{"compound": "diamond (C)", "method": "DFT-PBE", "shear modulus (Hill average) [GPa]": 517.0, "Young's modulus (Hill average) [GPa]": 1110, "elastic constant C11 [GPa]": 1051, "elastic constant C12 [GPa]": 126.2, "elastic constant C44 [GPa]": 557.2, "experiment": "shear modulus = 535.7 GPa (295 K, Voigt-Reuss-Hill average of measured elastic constants), Young's modulus = 1000 GPa (diamond, 298 K), C11 = 1076 GPa (diamond, 300 K), C12 = 124.8 GPa (diamond, single crystal, 12C isotope (100%)), C44 = 576 GPa (diamond, single crystal, 298 K, adiabatic)"}
{"compound": "Ga3As2Sb", "space_group": "Cm", "method": "SevenNet-0 (machine-learned potential)", "volume [Å³/atom]": 26}
{"compound": "Ga3N2As", "space_group": "Imm2", "method": "PET-MAD-S 1.6 (machine-learned potential)", "volume [Å³/atom]": 14}
{"compound": "MoReTe4", "system": "sheet", "method": "revPBE", "density of states within about 0.2 eV of the Fermi level [states/eV per atom]": 0.366}
{"compound": "Na4H3F", "space_group": "Pm-3m, no. 221", "system": "+1% [110] uniaxial strain", "method": "PET-OMat-S (machine-learned potential)", "volume [Å³/atom]": 14}
{"compound": "AgInSeS", "space_group": "I212121, no. 24", "method": "vdW-DF-cx", "computed smallest direct gap [eV]": 0.204}
{"compound": "HfNb3Si4", "space_group": "Pmmm", "system": "at 4 GPa", "method": "LDA (VWN)", "computed band gap [eV]": 0.0}
{"compound": "AlB3As4", "space_group": "P-43m, no. 215", "method": "TPSS", "volume [Å³/atom]": 16}
{"compound": "ScInAl2N4", "space_group": "Pm, no. 6", "system": "+2.4% [010] uniaxial strain", "method": "DFT-PBE", "lattice constant a [Å]": 5.161, "lattice constant b [Å]": 3.394, "lattice constant c [Å]": 5.873, "density [g/cm³]": 4.354, "mean distance to the nearest neighbour [Å]": 1.959, "shortest distance from N to its first shell of neighbours [Å]": 1.890}
{"compound": "LaYSc2O6", "space_group": "P4/mmm", "method": "MACE-MPA-0 (machine-learned potential)", "remark": "without LO-TO splitting", "highest zone-center phonon frequency [cm-1]": 796}
{"compound": "ordered AlAs0.5P0.5", "space_group": "R3m, no. 160", "method": "DFT-PBEsol", "elastic constant C13 [GPa]": 42.40, "elastic constant C33 [GPa]": 152.7, "elastic constant C44 [GPa]": 37.25}
{"compound": "ZrMoC2", "space_group": "R-3m, no. 166", "method": "optB88-vdW", "volume [Å³/atom]": 12}